At the LDA level, cubic MgNiCuZn [F-43m, no. 216] (at 5 gigapascals) shows a volume of 12.0 Å³/atom. According to HSE06, hexagonal FrLuTe<sub>2</sub> [P6<sub>3</sub>/mmc, no. 194] has a volume of 39.3 Å³/atom. According to r2SCAN, Mg3Zn2O5 [Immm] (at 2 GPa) has a volume of 9.4 Å³/atom. At the MS2 level, anti-ReO3 Cu<sub>3</sub>N shows a volume of 13.6 Å³/atom. Experiment gives Cu3N (Pm-3m) a volume of 13.87 Å³/atom (diffraction). At the r2SCAN+D3(BJ) level, trigonal Nb<sub>2</sub>Ru [P-3m1, no. 164] (at 8 gigapascals) shows a volume of 15.6 Å³/atom. According to HSE06, the sodium calcium hafnium telluride Na₂CaHfTe₄ [P2/m, No. 10] (under 6 GPa) has a volume of 26.6 Å³/atom. At the r2SCAN-L level, MoP2 [Cmc21] shows a volume of 14.9 Å³/atom. At the PBEsol level, YAP (YAlO<sub>3</sub>) (at 9 gigapascals) shows a volume of 9.7 Å³/atom. Experiment gives YAlO3 (P63/mmc) at ambient pressure a volume of 12.34 Å³/atom (diffraction). According to PET-OMat-S (machine-learned potential), trigonal B<sub>4</sub>P<sub>2</sub>AsSb [P3m1, no. 156] has a volume of 13.9 Å³/atom. According to PET-OMat-S (machine-learned potential), cubic ZrMoV<sub>4</sub> [F-43m, no. 216] has a volume of 15.4 Å³/atom. At the PBEsol level, HfCoZn [Cmcm] (-0.75% uniaxial strain along [100]) shows a volume of 14.5 Å³/atom. According to PET-OMat-S (machine-learned potential), BaAs2Bi [C2/m] has a volume of 32.7 Å³/atom. According to HSE06, orthorhombic Y<sub>2</sub>MnCo<sub>2</sub> [Immm, no. 71] (remark: doubtful) has a volume of 21.2 Å³/atom. At the PET-OMat-S (machine-learned potential) level, hexagonal CaHSCl [P6<sub>3</sub>mc, no. 186] shows a volume of 25.9 Å³/atom. According to HSE06, trigonal Ru<sub>3</sub>IrNi<sub>2</sub> [P3m1, no. 156] has a volume of 12.6 Å³/atom. At the PBEsol level, rhombohedral RuCo<sub>2</sub>Ni<sub>2</sub> [R-3m, no. 166] (under biaxial strain of +1.6% in the (0001) plane) shows a volume of 11.4 Å³/atom. According to rSCAN, cubic ScLiZnAl [F-43m, no. 216] has a volume of 16.0 Å³/atom. At the HSE03 level, trigonal Pd<sub>2</sub>Cd<sub>3</sub> [P-3m1, no. 164] shows a volume of 20.0 Å³/atom. At the HSE06 level, CuNi₂AuN [P4/mmm, #123] shows a volume of 11.2 Å³/atom. At the PET-OMat-S (machine-learned potential) level, trigonal In<sub>3</sub>AlN<sub>3</sub>As [P3m1, no. 156] shows a volume of 17.6 Å³/atom. At the MACE-MPA-0 (machine-learned potential) level, monoclinic ordered Mg<sub>0.75</sub>Zn<sub>0.25</sub>S<sub>0.5</sub>Te<sub>0.5</sub> [C2, no. 5] shows a volume of 27.4 Å³/atom. At the r2SCAN0 level, tetragonal ordered In<sub>0.4</sub>Al<sub>0.6</sub>N [I-4m2, no. 119] shows a volume of 12.1 Å³/atom. According to rVV10, trigonal ordered Ga<sub>0.875</sub>Al<sub>0.125</sub>S [P3m1, no. 156] has a volume of 22.4 Å³/atom. At the optB88-vdW level, ZrPt2S2Te4 [P3m1] (+1.5% biaxial strain in the (0001) plane) shows a volume of 25.7 Å³/atom. According to PBEsol, Mg3Zn3S2Te3Se [Cm] (+1% uniaxial strain along [010]) has a volume of 26.0 Å³/atom. At the LDA level, ZnZr2N [R-3m] shows a volume of 15.4 Å³/atom. At the PET-OMat-S (machine-learned potential) level, rhombohedral ordered In<sub>0.4</sub>Al<sub>0.6</sub>As [R3m, no. 160] shows a volume of 25.8 Å³/atom. According to r2SCAN+SOC, hexagonal ordered Mo<sub>2</sub>Sn<sub>0.5</sub>Ge<sub>0.5</sub>C [P-6m2, no. 187] has a volume of 14.0 Å³/atom. According to r2SCAN, trigonal ZnVF<sub>6</sub> [P312, no. 149] has a volume of 11.6 Å³/atom. At the PBEsol level, rhombohedral Ga<sub>3</sub>AlBP<sub>5</sub> [R3m, no. 160] shows a volume of 18.5 Å³/atom. At the HISS level, L12 NbIr<sub>3</sub> shows a volume of 14.5 Å³/atom. Experimentally, it has a volume of 14.75 Å³/atom (diffraction). According to BEEF-vdW, hexagonal BaSi<sub>2</sub> [P6/mmm, no. 191] (uniaxial strain ∥ [11-20]: +0.5%) has a volume of 25.1 Å³/atom. In the lab, unstrained BaSi2 (P6/mmm) shows a volume of 26.87 Å³/atom (diffraction).